YTi3O6 in No. 146 by DFT-r2SCAN => mean atomic volume 11.2 Å³ per atom
AgGaTe2 in No. 115 by PET-MAD-S 1.6 (machine-learned potential) => mean atomic volume 30.8 Å³ per atom; vs experiment: AgGaTe2 (I-42d): volume = 29.51 Å³/atom (diffraction)
Sc6S5 in No. 12, neutral S_{i}, supercell size: 33 atoms by DFT-HSE06 => density of states N(E) averaged over approximately EF ± 0.4 eV 0.425 states/eV per atom
Sr2Cu3Se2O2 in No. 139, neutral Cu_{i}, supercell size: 36 atoms by DFT-r2SCAN (remark: doubtful: a missing or small moment may come from starting with too little spin, or none) => density of states N(E) averaged over approximately EF ± 0.4 eV 0.074 states/eV per atom
Ti2Ta2Ru3Cu in No. 160, Ag_{Cu}, 1 out of 4 by DFT-PBEsol => substitution energy 0.86 eV
Co7Cu3 in No. 156 by OFR2 (remark: doubtful: it includes the strain energy of another functional's geometry) => ΔEf 0.05 eV per atom
MgLa3Al2 in P-3m1 by DFT-HSE06 => density of states N(E) averaged over approximately EF ± 0.4 eV 0.553 states/eV per atom
Ir2PtNiAl4 in No. 99, (110) surface, 10.4-Å-thick slab by MACE-MPA-0 (machine-learned potential) => E_surf 1.53 J/m^2
AuSe6Br2 in No. 2, Cl_{Br}, 1 out of 6 by DFT-r2SCAN (remark: doubtful: the average over energy may be far from the value at the Fermi level itself, and can even change the other way) => density of states N(E) averaged over approximately EF ± 0.4 eV 0.290 states/eV per atom
Pb2HfNbO6 in I4mm, neutral O vacancy (site 3 of 3), 30-atom cell by DFT-r2SCAN => mean radial displacement of the defect's first coordination shell (positive outward) -0.115 angstrom, displacement d_max of the most displaced host atom 0.515 angstrom
LaZrSbO6 in No. 149 by HSE12s => calculated Eg 5.45 eV
PtAg15 in No. 187, neutral V_{Ag} (site 4 of 5), supercell size: 32 atoms by DFT-r2SCAN => density of states N(E) averaged over approximately EF ± 0.4 eV 0.281 states/eV per atom